Simulation summary

[M06-SX] ordered In₂CS₀.₅Se₀.₅ [I-4]: mean electron mass = 0.10 electron masses
[HSE06+D3(BJ)] C₁₀H₆O₆ [C2/c], under 6 GPa: computed band gap = 2.99 eV
[HSE06+D3(BJ)] Mo₃TiS₂Se₆ [P3m1] (remark: doubtful: it includes the strain energy of another functional's geometry): energy of formation = -0.89 eV per atom
[HSE06] ordered GaTe₀.₅Se₀.₅ [Ima2], (001)-plane biaxial strain: +3%, cell clamped out of plane: mean distance to the nearest neighbour = 2.722 Å, shortest distance from Se to its first shell of neighbours = 2.452 Å, longest distance from Se to its first shell of neighbours = 2.452 Å
[GLLB-SC] POF [P2₁], uniaxial ε_[001] = +3.6%, ε⊥ = 0: mean electron mass = 1.84 electron masses
[r2SCAN+rVV10] Mn₂CrI₆ [C2/m], +1% (001) biaxial strain: volume = 34.0 Å³ per atom
[r2SCAN] Zn₅BeS₄Te₂ [R3]: onset of strong absorption (10 per μm) = 3.544 eV, reflectance at 589 nm = 21.55 %, refractive index at 589 nm = 2.733, extinction coefficient at 589 nm = 0.016, refractive index at 193 nm = 2.319, extinction coefficient at 193 nm = 2.354
[RS-DDH] C₂₀H₈S₂ [P2₁/c]: computed smallest direct gap = 3.390 eV
[r2SCAN] Y4In2O [P21/m], +2% biaxial strain in the (001) plane, other dimensions held: density of states within about 0.4 eV of the Fermi level = 0.525 states/eV per atom, energy relative to the unstrained cell = 7.560 meV/atom, mean in-plane stress, positive in tension = 2.335 GPa
[optB88-vdW] filled beta-cristobalite-type CsTaN2 [Fd-3m]: shear modulus (Hill average) = 33.65 GPa, Young's modulus (Hill average) = 91.63 GPa, elastic constant C11 = 138.7 GPa, elastic constant C12 = 96.02 GPa, elastic constant C44 = 45.69 GPa
[r2SCAN] SnCd5Se3TeS2 [Cm]: density of states within about 0.4 eV of the Fermi level = 0.062 states/eV per atom
[PBEsol] Cd₂Ni₃Pt₃ [Pmmm]: bulk modulus = 195 GPa
[mBJ] PbS [Cmcm]: median energy of the optical transitions = 3.921 eV
[LDA] Co₉ZrHf₂ [R-3m]: computed band gap = 0.00 eV
[LDA] Zn₂Rh₄TiGe [P4/mmm] (remark: doubtful: it includes the strain energy of another functional's geometry): energy of formation = -0.67 eV per atom
[MS-PBEl] Zn₅RuSc [P4/mmm], -2.4% (001) biaxial strain (remark: doubtful: the differences between the cells may be largely numerical noise or rounding): volume = 16.6 Å³ per atom
[PBEsol] Co₄Pt [I4/m]: density = 12.53 g/cm³, mean distance to the nearest neighbour = 2.447 Å, lattice constant a = 5.652 Å, lattice constant c = 3.576 Å, mean distance from the Pt site to its 12 nearest neighbours = 2.545 Å
[r2SCAN] RbZnP [P-6m2]: hole mass (harmonic mean over directions) = 0.258 m_e, shear modulus (Hill average) = 27.65 GPa, Young's modulus (Hill average) = 67.38 GPa, elastic constant C11 = 112.1 GPa, elastic constant C12 = 30.78 GPa
[PBEsol] ordered Cd₀.₄Hg₀.₆S₀.₄Te₀.₆ [Imm2], under 3 GPa: volume = 23.4 Å³ per atom
[HSE06] ZnMg₅ [Amm2], +2% (100) biaxial strain: volume = 21.9 Å³ per atom
[HISS] Pd₃Co [I4/mmm]: density of states within about 0.2 eV of the Fermi level = 0.345 states/eV per atom, spin polarisation near the Fermi level = -37.50 %, largest spin moment on one atom = 2.710 μB [experiment: Pd3Co (alloy, Fm-3m): ordered moment = 2 μB (for Co, neutron diffuse scattering)]
[RPA@r2SCAN] Ni₃VSi₂ [P-6m2]: energy of formation = -0.20 eV per atom
[PET-MAD-S 1.6 (machine-learned potential)] 4H-ZnS [P63mc], +1% biaxial strain in the (11-20) plane: volume = 19.8 Å³ per atom [experiment: unstrained ZnS (4-layer polytype, P63mc): volume = 19.81 Å³/atom (diffraction)]
[vdW-DF-cx] Ga₄Mn₂Sc [I4/mmm]: net moment = 0.59 μB per atom
[PET-OMat-S (machine-learned potential)] Fe₃Mn [R-3m], uniaxially strained by +2.4% along [0001]: volume = 11.3 Å³ per atom
[HSE12s] TlKO [C2/m]: computed smallest direct gap = 2.585 eV
[r2SCAN] 2H-barium nickelate, +1% (0001) biaxial strain: computed smallest direct gap = 1.687 eV
[PBEsol+SOC] gold [Cmcm]: transverse speed of sound in a polycrystal = 1.250 km/s, elastic Debye temperature = 164.6 K [experiment: Au (fcc, Fm-3m): Debye temperature = 170 K (298 K); Au (phase not stated): transverse speed of sound = 1.2 km/s (hard drawn, isotropic)]
[GW (G₀W₀@r2SCAN)] SnSb2Te4 [R-3m], +0.75% uniaxial strain along [1-100] (remark: doubtful): computed smallest direct gap = 0.413 eV
[PBEsol] mazorite (Ba₃P₂O₈): mean electron mass = 0.92 electron masses
[HISS] PdMnCo₂ [P4/nmm]: net moment = 1.87 μB per atom
[HSE12] Hg₄Mg₃Se₇ [R3m]: volume = 28.0 Å³ per atom